Calculated properties

A (001) slab of NiCu2 (space group I4/mmm, no. 139) (21.1-Å-thick slab) was studied in DFT-PBEsol, where its work function equals 4.8 eV. Within DFT-PBE, neutral V_Ti (next to 8 Si and 4 Ti) in Ti8Si7Ge (space group P2/m, no. 10) (32-atom supercell) is found to have a near-Fermi-level density of states (DOS, window half-width ≈ 0.4 eV) of 0.667 states/eV per atom. Hg2MgZn5S4Te4 (space group P1) was studied in HSEsol, where its computed Eg equals 0.7 eV. A (11-20) slab of Zn2SSe (space group R3m, no. 160) (7.8-Å-thick slab) was studied in r2SCAN+rVV10, where its IP equals 6.1 eV. Experiment gives Cd0.25Zn0.75S (alloy, P63mc) a band gap of 3.2 eV (film, optical absorption). Within PBE0@PBE, CdZn3S4 (space group P-43m, no. 215) is found to have a computed largest gap near EF of 3.479 eV and a computed occupied-unoccupied gap of 3.479 eV. Measurements on the (110) surface of GaP (F-43m) find a surface energy of 1.9 J/m² (zinc-blende, (110) face). A (110) slab of zinc-blende GaP (space group F-43m, no. 216) (15.4-Å-thick slab) was studied in DFT-r2SCAN, where its surface energy per unit area equals 0.9 J m⁻². When CdSe (wurtzite, P63mc) is measured, the electron affinity is 4.95 eV (300 K). The (11-20) surface of wurtzite CdSe (space group P63mc) (4.3 Å film) was studied in DFT-r2SCAN, where its electron affinity (EA) equals 3.6 eV. Ga6P3SbAs2 (space group C2, no. 5) was studied in revPBE (remark: doubtful: it includes the strain energy of another functional's geometry), where its mixing enthalpy with respect to P-4m2 Ga2PSb and P-4m2 Ga2PAs equals 3.934 meV per atom. Within DFT (LDA), neutral V_Ge in GeSiN2O (space group Cm, no. 8) (30-atom supercell) is found to have a net μ_spin per cell of 4 μ_B and a maximum atom-resolved spin moment of 0.395 μ_B. Within DFT-PBE, the (010) surface of Ag2CuAl2 (space group Immm) (5.9 Å film) is found to have a computed Eg of 0.0 eV. Neutral Li_i in β-Si3N4 (28-atom supercell) was studied in PBE+D2 (remark: doubtful), where its net μ_spin per cell equals 0.062 μ_B and its maximum atom-resolved spin moment equals 0.001 μ_B. Within rev-vdW-DF2, an atomically thin sheet of litharge (PbO) (3L) is found to have a mean nearest-neighbour (NN) spacing of 2.339 Å, a thickness d from the bottommost to the topmost atom of 12.72 Å and a mean interlayer distance of 5.158 Å. C substituting for N (next to 2 Nb and 4 Ta) in TaNbN2 (space group Pmm2) (12.5% C) was studied in DFT-PBE (remark: doubtful), where its near-Fermi-level density of states (DOS, window half-width ≈ 0.4 eV) equals 0.235 states/eV per atom. Within DFT-r2SCAN, the (110) surface of cubic KBH4 (space group F-43m) (11.9 Å film) (remark: doubtful: it includes the strain energy of another functional's geometry) is found to have a surface energy per unit area of 0.3 J m⁻². PdAg3 (space group I4/mmm, no. 139) was studied in DFT-PBE, where its lattice parameter a equals 4.121 Å, its lattice parameter c equals 8.057 Å, its mass per unit volume equals 10.44 g/cc, its mean nearest-neighbour (NN) spacing equals 2.881 Å and its min. internuclear distance equals 2.881 Å. In experiments on WP2 (Cmc21), the volume is 14.64 Å³/atom (diffraction). Within PET-OMat-S (machine-learned potential), WP2 (space group P-6m2) is found to have an average volume per atom of 17 Å^3/atom.